## ErPdSb (F-43m)
optB86b-vdW results
bulk modulus: 99 GPa

## Bi₅Ti₃Cs (P6/mmm, no. 191)
SCAN, Reuss's bound, as under hydrostatic pressure results
bulk modulus: 18 GPa

## braunite Mn₇SiO₁₂
GGA-PBE results
bulk modulus: 165 GPa

## cesium tetrachloromercurate (Pnma, no. 62)
r2SCAN+D3 results
bulk modulus: 12 GPa

## AgAuTe4 (P2/c)
revPBE+D3, Reuss's bound, as under hydrostatic pressure results
bulk modulus: 29 GPa
experimental value: bulk modulus = 41.1 GPa (low-pressure monoclinic P2/c, single crystal, 300 K, high-pressure XRD)

## 2H-molybdenum diselenide
LDA, Reuss's bound, as under hydrostatic pressure results
bulk modulus: 42 GPa
experimental value: bulk modulus = 45.7 GPa (2H, high-pressure X-ray diffraction)

## alpha-tin (Fd-3m, no. 227)
LAK results
bulk modulus: 36 GPa
experimental value: bulk modulus = 43 GPa (diamond cubic (alpha))

## L12 ScAl3 (Pm-3m)
PET-OMat, Reuss's bound at 300 K, on a structure that the potential relaxed and DFT didn't results
bulk modulus: 82 GPa
experimental value: bulk modulus = 99 GPa (L1_2, 298 K)

## Bi2MnTe4 (R-3m)
r2SCAN+rVV10, Reuss's bound, as under hydrostatic pressure results
bulk modulus: 31 GPa

## orthorhombic cesium lead bromide
PBE+D3 results
bulk modulus: 18 GPa
experimental value: bulk modulus = 15 GPa (orange 3D perovskite, single crystal, high-pressure single-crystal XRD)

## ThO2 (Fm-3m)
rev-vdW-DF2 results
bulk modulus: 195 GPa
experimental value: bulk modulus = 193 GPa (fluorite, single crystal, from stiffness constants)

## magnetite (iron(II,III) oxide)
revPBE results
bulk modulus: 159 GPa
experimental value: bulk modulus = 183 GPa (magnetite (spinel), 298 K, isothermal, K' fixed at 4.0, X-ray diffraction)